DFT results

Measurements on unstrained SnS2 (P-3m1) find a static permittivity of 6.2 (along c). r2SCAN gives SnS2 in Fd-3m (-1% uniaxial strain along [110]) a static k value of 12.5.
rev-vdW-DF2 predicts that ordered PtS₁.₄Se₀.₆ in P3m1 (P3m1 ordering, 30% unlike pairs) has a cell volume per atom of 18.8 A^3/atom.
In the lab, BaTiO3 (P4mm) shows a band gap of 3.3 eV (tetragonal). HSEsol predicts that tetragonal BaTiO3 in P4mm has a calculated bandgap energy of 3.25 eV.
PBE+D3 gives MgCdZn₂O₄ in Pm (remark: doubtful: it includes the strain energy of another functional's geometry) a formation energy from the elements of -1.55 eV atom⁻¹.
revPBE+D3(BJ) gives SnGeSi₂O₈ in Pm a conduction-band effective mass of 0.31 m0.
PBEsol gives LiZnP in F-43m (+2.25% uniaxial strain along [110]) a mass per unit volume of 3.702 g/cm^3, an average nearest-neighbour interatomic distance of 2.453 Å, a shortest Zn–neighbor distance in the first coordination shell of 2.449 Å, a maximum first-shell bond length around zinc of 2.489 Å and an average lateral strain of -0.388 %.
LDA gives alpha-GaPO₄ in P3₁21 (+2.4% biaxial (0001) strain at constant perpendicular cell length) a conduction-band effective mass of 0.55 m0.
PBE gives a sheet of AgBiCl₄ (same cell size and shape as NaBiCl₄) an electron affinity χ of 4.55 eV.
PBE gives GaN (+2.4% biaxial (101̄0) strain at constant perpendicular cell length) a strain energy of 16.34 meV atom⁻¹ and a half-trace of the in-plane stress tensor (compression negative) of 8.961 GPa.
BLYP gives ordered MgS₀.₅Se₀.₅ in P3m1 (at a pressure of 6 GPa) a calculated bandgap energy of 3.30 eV.
r2SCAN predicts that ordered Sn₀.₂Si₀.₈ in R3m has a calculated minimum direct band gap of 0.524 eV.
LDA (VWN) predicts that AgIn in C2/m (+3% biaxial (001) strain at constant perpendicular cell length) has a mean density of states in a window of roughly ±0.2 eV centred on E_F of 0.330 states/eV per atom and an avg. Fermi velocity v_F of 11.76 10⁵ m/s.
LDA predicts that Zn5S3Se2 in Cm has a conduction-band effective mass of 0.14 m0.
PBEsol predicts that Yb2SnTiO6 in P4/mmm has a formation energy from the elements of -2.85 eV atom⁻¹.
PBE0@PBE gives a sheet of GaTe (biaxially strained in plane by +1%) a valence band maximum below the vacuum level of 5.69 eV.
CHGNet 0.3.0 (machine-learned potential) gives HfMoN₂ in P6̄m2 (+1.5% biaxial (112̄0) strain at constant perpendicular cell length) a strain energy of 7.590 meV atom⁻¹ and a half-trace of the in-plane stress tensor (compression negative) of 7.625 GPa.
PBE+U gives Rb₂TlVF₆ in P1̄ a cell volume per atom of 19.6 A^3/atom.
r2SCAN gives KO₃Cl in Pnma (+2.25% [001]/[100] shear strain) (remark: doubtful) a conduction-band effective mass of 2.86 m0.
As measured, MoS2 (R3m) has a C33 of 48.3 GPa (extrapolated to the bulk, at room temperature, by Raman spectroscopy of interlayer modes, on thin flakes of 2 to 13 layers) and a C44 of 16.9 GPa (3-layer polytype, Raman interlayer shear modes). LDA predicts that 3R-MoS₂ in R3m has a C33 of 58.80 GPa, a C44 of 25.34 GPa and a ν_H of 0.210.
PBE predicts that Cs2BaZrS4 in P-3m1 (at 1 GPa) has a unit-cell edge length a of 4.071 Å, a lattice parameter c of 16.87 Å, a mass per unit volume of 4.270 g/cm^3, an average nearest-neighbour interatomic distance of 2.981 Å, a shortest Zr–neighbor distance in the first coordination shell of 2.691 Å and a maximum first-shell bond length around zirconium of 2.691 Å.
PBEsol gives CoNiGeSi in Pmc2₁ (+5.4% [001]/[100] shear strain) a calculated bandgap energy of 0.00 eV.
PBE predicts that GaTaO₄ in Pmc2₁ has a formation energy from the elements of -2.34 eV atom⁻¹.
PW91 predicts that a sheet of ordered TiTe₁.₅S₀.₅ has a mean density of states in a window of roughly ±0.2 eV centred on E_F of 0.390 states/eV per atom.
WC gives HfNb₂MoN₄ in P2/m a mean density of states in a window of roughly ±0.2 eV centred on E_F of 0.270 states/eV per atom.
r2SCAN predicts that MoB₄ in Immm has a formation energy from the elements of -0.17 eV atom⁻¹.
PBEsol gives ScIn₂AlO₆ in R3 (at a pressure of 15 GPa) a ΔV/V_0 of -6.880 %.
SevenNet-0 (machine-learned potential) predicts that K2NiF4-type Sr₂SnO₄ in I4/mmm (-1.2% (100) biaxial strain) has a lowest zone-center optical phonon frequency (negative if imaginary) of 78.82 1/cm.
PET-OMat-S+D3(BJ) (machine-learned potential) predicts that CuPt-ordered GaP₀.₅As₀.₅ in R3m (remark: without LO-TO splitting) has a maximum zone-center phonon frequency (no LO-TO splitting) of 353 1/cm.
WC predicts that TaWCN in R3m has a mean density of states in a window of roughly ±0.2 eV centred on E_F of 0.324 states/eV per atom and an avg. Fermi velocity v_F of 6.618 10⁵ m/s.
PBEsol gives SnSi₃C₂Ge₂ in Pmm2 (+1.2% (100) biaxial strain) a maximum first-shell bond length around carbon of 2.030 Å and an out-of-plane strain ε_⊥ for the (100) orientation of -0.812 %.
Experiment gives CsPbBr3 (orthorhombic, Pnma) at ambient pressure a density of 4.86 g/cm³. Experiment gives CsPbBr3 (perovskite, Pm-3m) at ambient pressure a = 5.874 Å (high-temperature form). PBEsol gives cubic CsPbBr₃ (at a pressure of 3 GPa) a unit-cell edge length a of 5.656 Å, a mass per unit volume of 5.322 g/cm^3, an average nearest-neighbour interatomic distance of 3.062 Å, a shortest Pb–neighbor distance in the first coordination shell of 2.828 Å, a maximum first-shell bond length around lead of 2.828 Å and a ΔV/V_0 of -10.23 %.
PBE gives beta-Si₃N₄ in P6₃/m (remark: doubtful: it includes the strain energy of another functional's geometry) an energy per atom referenced to the Fd3̄m structure of -135.4 meV atom⁻¹.